DFT (PBEsol) gives ZrHfGe2Se8 (space group C222, No. 21) (same cell size and shape as HfZrTi2Se8) a calculated band gap of 0.0 eV.
HSE06@PBE predicts that WMoPb2O8 (space group I-4, No. 82) (-3% [110] uniaxial strain) has a calculated band gap of 3.9 eV.
r2SCAN meta-GGA predicts that Zr3HfSe8 (space group P-43m, No. 215) has a calculated band gap of 0.8 eV.
DFT (PBEsol) predicts that Ni2PdAgSi4 (space group Pm, No. 6) has a calculated band gap of 0.0 eV.
HSE06@PBE predicts that Zn2STe (space group P3m1) (-1.5% biaxial strain in the (11-20) plane) has a calculated band gap of 1.1 eV. Experimentally, unstrained ZnS0.5Te0.5 (alloy) has a band gap of 2.36 eV.
DFT (PBE) gives NbTaMoC3 (space group I4mm, No. 107) a calculated band gap of 0.0 eV.
HSE06@PBE predicts that rock-salt LiCl (space group Fm-3m) has a calculated band gap of 7.6 eV. In experiments on it, the band gap is 9.4 eV (NaCl structure).
SCAN predicts that AlIn3P4 (space group Amm2, No. 38) (+2% [010] uniaxial strain) has a calculated band gap of 1.2 eV. In experiments on AlIn3P4 (alloy, P63mc), the band gap is 2.05 eV (nanostructure, 300 K, cathodoluminescence).
PW91 gives zinc-blende AlN (uniaxial strain ∥ [111]: +2.4%, transverse dimensions constant) a calculated band gap of 3.2 eV. Experiment gives unstrained AlN (zincblende, F-43m) a band gap of 5.34 eV.
DFT (PBE) gives Ti8Si5Ge3 (space group Cm, No. 8) (P = 8 GPa) a calculated band gap of 0.0 eV.
GW (G₀W₀@PBE) gives GeSnO3 (space group Amm2, No. 38) a calculated band gap of 2.3 eV.
DFT-LDA predicts that LaB12Pb (space group P4/mmm) (+2% biaxial strain in the (001) plane) has a calculated band gap of 0.0 eV.